Computed values

- (100) YRuSn3 surface [I4mm], 7.0 Å film: mBEEF calculated band-gap energy 0.0 eV
- (010) YHOSe surface [P21/m], 9.9 Å film: DFT-PBEsol calculated band-gap energy 2.5 eV
- (10-10) Mg6MnGa2 surface [P-62m], 6.9 Å film: vdW-DF-cx (remark: not the ground state) workfunction 3.9 eV
- MnInSn [P4/mbm]: DFT-PBEsol ρ_calc 8.330 g/cm^3, mean distance to the closest neighbouring atom 2.706 Å, unit-cell edge length a 6.520 Å, lattice constant c 5.411 Å, average bond length from Mn to its 10 closest atoms 2.749 Å
- Co2Ni3Al2 [C2/m]: PET-OMat-S (machine-learned potential) bulk modulus B0 171 GPa
- Sc4RhPd2Ga [R-3m], Al substituting for Ga, 1 in 4: hybrid DFT (HSE06) substitutional energy 0.4 eV
- Cs2AgVS4 [Fddd], (010) surface, 13.9 Å film: DFT (r2SCAN) conduction band minimum below the vacuum level 3.4 eV
- (11-20) Sc4Au2CuGa surface [R-3m], 11.7 Å film: DFT-PBEsol surface energy γ 1.3 J m⁻²
- ZnMn2SnO6 [R3]: DFT (r2SCAN) largest single-site spin moment (m_max) 4.075 μB
- Fe2Si [P-3m1], palladium incorporated on the silicon sublattice, 1 in 12: DFT-PBEsol unit-cell edge length a 3.904 Å, lattice constant c 4.795 Å, average bond length at the dopant site (8 nearest neighbors) 2.477 Å, change in cell volume per atom 1.483 %
- HfP2O6ClF [P3m1]: DFT (LDA) (remark: doubtful) CBM effective mass 1.01 m₀
- NiAuBi3 [P21/m]: hybrid DFT (HSE06) atomic volume 25 Å³ per atom
- Ta5WC6 [C2/m], germanium incorporated on the carbon sublattice (next to 4 Ta and 2 W), 1 in 18: DFT (r2SCAN) density of states N(E) averaged over approximately EF ± 0.4 eV 0.338 states/eV per atom
- PtCoGe [P3m1]: HSE12s calculated band-gap energy 0.0 eV
- (110) Hf5Ru4Co surface [P4/mmm], 6.8 Å film: DFT-PBEsol workfunction 4.5 eV
- (100) ZrCoCu2 surface [I4/mmm], 7.2 Å film: DFT (r2SCAN) workfunction 4.1 eV
- H6CdI2C2N2O2 [P-1], neutral interstitial argon, 30-atom cell: HSE06+D3 calculated widest band gap in the vicinity of the Fermi level 4.174 eV, calculated energy of the lowest unoccupied state relative to the highest occupied state 4.174 eV
- wurtzite GaAs: DFT (r2SCAN) bulk modulus B0 72 GPa; vs experiment: GaAs (zincblende, F-43m): bulk modulus = 74.8 GPa
- (010) Rb2HOBr surface [P21/m], 8.8 Å film: r2SCAN+rVV10 conduction band minimum below the vacuum level 1.1 eV
- VO2(R), iron incorporated on the vanadium sublattice, 1 in 8: DFT (r2SCAN) substitutional energy 3.3 eV
- Li2PtH6 [Fm-3m], bismuth incorporated on the platinum sublattice, 1 in 8: r2SCAN+rVV10 substitutional energy 7.5 eV
- Cr4AgZnTe5Se3 [Cm]: hybrid DFT (HSE06) (remark: doubtful: it includes the strain energy of another functional's geometry) heat of formation -0.6 eV per atom
- Rh3Pt [I4/mmm]: DFT (r2SCAN) density of states N(E) averaged over approximately EF ± 0.2 eV 1.430 states/eV per atom, mean Fermi speed 4.386 10⁵ m/s
- Ga7P3As2Sb2 [Cm], nitrogen incorporated on the phosphorus sublattice (site 1 of 3), 1 in 9: DFT (r2SCAN) unit-cell edge length a 6.934 Å, unit-cell edge length b 4.003 Å, lattice constant c 23.09 Å, average bond length at the dopant site (4 nearest neighbors) 2.086 Å, change in cell volume per atom -2.344 %
- Al3P2As [P-4m2], neutral aluminum antisite on the arsenic site, 48-atom cell: DFT (LDA) (remark: doubtful) total spin moment per cell 0.389 μB, largest single-site spin moment (m_max) 0.042 μB
- SrAl2Ge2O8 [P-3], gallium incorporated on the germanium sublattice, 12.5% Ga: DFT (r2SCAN) unit-cell edge length a 5.312 Å, lattice constant c 7.779 Å, average bond length at the dopant site (4 nearest neighbors) 1.836 Å, change in cell volume per atom 0.307 %
- (0001) GaSb surface [R-3m], 14.2 Å film: hybrid DFT (HSE06) calculated band-gap energy 0.0 eV; vs experiment: bulk GaSb (F-43m): band gap = 0.8 eV (80 K, optical absorption edge)
- HfTaSe [P4/nmm], atomically thin sheet, 2 layers: rVV10 workfunction 4.2 eV
- InGa4AlSb6 [Pm], neutral gallium vacancy (site 3 of 4), 24-atom cell, from the pure elements: DFT (r2SCAN) (remark: doubtful) E_form 2.4 eV
- (100) TaWMo surface [Fmm2], 7.9 Å film: MACE-MPA-0 (machine-learned potential) surface energy γ 3.5 J m⁻²
- GdBi [Fm-3m], (001) surface, 15.7 Å film: WC (remark: doubtful: it includes the strain energy of another functional's geometry) surface energy γ 0.6 J m⁻²
- ZrNb2C2 [Immm]: DFT-PBEsol ΘD (elastic) 594.5 K